First-principles data

With DFT (PBE), we obtain for NaMoO2 (R-3m) an average volume per atom of 10.7 Å3/atom.

With DFT (PBEsol), we obtain for LaY3O6 (Cm) (-0.8% uniaxial strain along [001]) an average volume per atom of 13.9 Å3/atom.

Calculations on rutile TaO2 (at 3 GPa) with rSCAN yield an average volume per atom of 11.6 Å3/atom. When TaO2 (I41/a) at ambient pressure is measured, the volume is 11.31 Å³/atom (diffraction).

Calculations on MgZn3O4 (Pm) with r2SCAN meta-GGA yield an average volume per atom of 11.9 Å3/atom.